Calculated properties

formula & symmetry & system & experiment & functional & remark & calculated band gap [eV] \\
\hline
rock-salt AlN & - & - & AlN (2H, P63mc): band gap 6.2 eV (300 K) & HSE06 & - & 5.98 \\
hexagonal TaCrN2 (tantalum chromium nitride) & P-6m2 & - & - & PBE & - & 0.00 \\
CuPt-ordered GaP0.5As0.5 (11-20) surface & R3m & 5.9 Å film & bulk GaP0.5As0.5 (alloy, F-43m): band gap 2.05 eV & HSE06@PBE & - & 0.85 \\
tetragonal Sr2ZrSnO6 (strontium zirconium tin oxide) & I4/m & (100) face, 8.7 Å film & - & HSE06@PBE & - & 4.24 \\
α-Al2O3 & R-3c & - & band gap 8.86 eV (sapphire, perpendicular orientation) & HSE06@PBE & - & 7.93 \\
hexagonal Cs2TiPCl & P-6m2 & - & - & HSE06 & - & 0.00 \\
trigonal SrBi2O6 (strontium bismuth oxide) & P-31m & (11-20) face, 11.1 Å film & bulk SrBi2O6 (P-31m): optical gap 2.0 eV (diffuse reflectance) & vdW-DF-cx & - & 0.91 \\
Ga2SeS & P63mc & sheet, 4 layers & - & HSE06@PBE & - & 1.99 \\
monoclinic Te2S & C2 & - & - & PBE+D3(BJ) & - & 0.49 \\
Ni2GeSi & Pmn21 & (010) surface, 16.0 Å film & - & LDA & - & 0.00 \\
NiAs-type CrSb (11-20) surface & - & 7.9 Å film & bulk CrSb (P63/mmc): band gap 0 eV (metallic, no gap) & PBE & - & 0.00 \\
orthorhombic ordered In0.5Ga0.5P0.5As0.5 & Pmn21 & - & - & LDA & doubtful: the gap is so narrow that the bands may be crossed or inverted & 0.12 \\